DFT results

Within r²SCAN, SrCa3F8 in Pm-3m, No. 221 is found to have a computed widest gap near the Fermi level of 7.734 eV and a computed gap between filled and empty levels of 7.734 eV. Within GGA-PBE, thortveitite (scandium disilicate) is found to have a computed widest gap near the Fermi level of 4.333 eV and a computed gap between filled and empty levels of 4.333 eV. Experimentally, undoped BaTiO3 (tetragonal, P4mm) has a band gap of 3.2 eV. Within HSE, a Ni dopant on a Ti site in orthorhombic perovskite BTO (25% Ni) (remark: doubtful) is found to have a computed widest gap near the Fermi level of 1.729 eV. Measurements on undoped BPS4 (alloy, Ibam) find a band gap of 3.3 eV (UV-vis-NIR spectroscopy). Within r²SCAN+D3(BJ), a neutral vacancy on the P sublattice in boron thiophosphate in I222, No. 23 (under +2.4% of biaxial strain in the (001) plane, 36-atom cell) is found to have a computed widest gap near the Fermi level of 1.127 eV and a computed gap between filled and empty levels of 0.491 eV. Within r²SCAN+rVV10, a neutral vacancy on the Ge sublattice in SnGeO2 in P4/nmm, No. 129 (32-atom cell) is found to have a computed widest gap near the Fermi level of 0.839 eV and a computed gap between filled and empty levels of 0.000 eV. In experiments on undoped ZnIn2S4 (phase not stated), the optical gap is 2.43 eV (powder, direct, hydrothermal microspheres, UV-Vis DRS Tauc plot). A Sn dopant on an In site (site 1 of 2) in ZIS in I-4, No. 82 (10% Sn) was studied in r²SCAN0, where its computed widest gap near the Fermi level equals 1.660 eV, its computed gap between filled and empty levels equals 1.456 eV, its net spin moment of the cell equals 1 μB and its largest spin moment on one atom equals 0.159 μB. Within GGA-PBEsol, a C dopant on a N site (site 2 of 4) in Al2TaNbN4O2 in P1, No. 1 (25% C) is found to have a computed widest gap near the Fermi level of 1.148 eV and a computed gap between filled and empty levels of 0.760 eV. Within r²SCAN, SiGe5N8 in Pm, No. 6 is found to have a computed widest gap near the Fermi level of 3.104 eV and a computed gap between filled and empty levels of 3.104 eV. Within HSE06@PBE, sodium germanate in Cm, No. 8 is found to have a computed widest gap near the Fermi level of 4.849 eV and a computed gap between filled and empty levels of 4.849 eV. In the lab, undoped MgSe (zinc blende, F-43m) shows a band gap of 4.05 eV (300 K). Within r²SCANh, an In dopant on a Mg site in zinc blende magnesium selenide (1 in 27) is found to have a computed widest gap near the Fermi level of 2.557 eV, a computed gap between filled and empty levels of 0.183 eV, a net spin moment of the cell of 1 μB and a largest spin moment on one atom of 0.242 μB. Within GLLB-SC, GaAl5N6 in P31m, No. 157 is found to have a computed widest gap near the Fermi level of 5.877 eV and a computed gap between filled and empty levels of 5.877 eV. When Ga3AlN4 (alloy, P63mc) is measured, the band gap is 3.95 eV (film, 106 nm, 300 K, spectroscopic ellipsometry). A neutral vacancy on the N sublattice (site 3 of 4) in Ga3AlN4 in Cm, No. 8 (32-atom cell) was studied in GGA-PBEsol, where its computed widest gap near the Fermi level equals 1.919 eV and its computed gap between filled and empty levels equals 0.000 eV. When BaSnO3 (Pm-3m) is measured, the band gap is 3.1 eV (perovskite). cubic perovskite barium stannate was studied in HSE06@PBE, where its computed widest gap near the Fermi level equals 2.612 eV and its computed gap between filled and empty levels equals 2.612 eV. Within r²SCAN+D3(BJ), a neutral Cd antisite on the Hg site in Cd5Hg2SeTe6 in Imm2, No. 44 (28-atom cell) is found to have a computed widest gap near the Fermi level of 0.651 eV and a computed gap between filled and empty levels of 0.651 eV. A neutral vacancy on the Sn sublattice in SnSi5C6 in P3m1, No. 156 (48-atom cell) was studied in vdW-DF (remark: doubtful: the moment doesn't fit the electron count, so bands are partly filled on this k-mesh), where its computed widest gap near the Fermi level equals 0.412 eV and its computed gap between filled and empty levels equals 0.000 eV. Experimentally, GaP (F-43m) has a band gap of 2.26 eV (300 K). 3C-gallium phosphide was studied in GGA-PBEsol, where its computed widest gap near the Fermi level equals 1.572 eV and its computed gap between filled and empty levels equals 1.572 eV. A Zn dopant on an Al site (site 4 of 4) in Al4P3As in Pm, No. 6 (6.25% Zn) was studied in mBJ, where its computed widest gap near the Fermi level equals 2.309 eV and its computed gap between filled and empty levels equals 0.000 eV. Neutral Xe at an interstitial site in α-beryllium bromide (30-atom cell) was studied in rev-vdW-DF2, where its computed widest gap near the Fermi level equals 4.552 eV and its computed gap between filled and empty levels equals 4.552 eV. Experiment gives GaAlO3 (alloy, R-3c) a band gap of 6.45 eV (film, XPS energy-loss onset). Within GGA-PBE, GaAlO3 in R3c is found to have a computed widest gap near the Fermi level of 3.971 eV and a computed gap between filled and empty levels of 3.971 eV. A neutral vacancy on the Cd sublattice in CdZnTe2 in P-4m2, No. 115 (32-atom cell) was studied in GGA-PBE, where its computed widest gap near the Fermi level equals 1.015 eV and its computed gap between filled and empty levels equals 0.000 eV. Measurements on Li3Bi (Fm-3m) find a band gap of 0.7 eV (thermal gap). Within PBEsol0, cubic lithium bismuthide is found to have a computed widest gap near the Fermi level of 1.460 eV and a computed gap between filled and empty levels of 1.460 eV. When WMoS4 (alloy, P63/mmc) is measured, the band gap is 1.4 eV (photoluminescence at ambient conditions). WMoS4 in P-3m1, No. 164 was studied in PBE0, where its computed widest gap near the Fermi level equals 1.925 eV and its computed gap between filled and empty levels equals 1.925 eV. Ga substituting for Zn in ZnSiN2 in R-3m (1 in 7) was studied in LDA (VWN), where its computed widest gap near the Fermi level equals 1.787 eV and its computed gap between filled and empty levels equals 0.000 eV. Measurements on Pb0.5Sr0.5TiO3 (alloy) find an optical gap of 3.55 eV (film). A Sc dopant on a Sr site in PbSrTi2O6 in P4mm, No. 99 (1 in 4) was studied in GGA-PBE (remark: doubtful: the moment doesn't fit the electron count, so bands are partly filled on this k-mesh), where its computed widest gap near the Fermi level equals 2.167 eV and its computed gap between filled and empty levels equals 0.000 eV.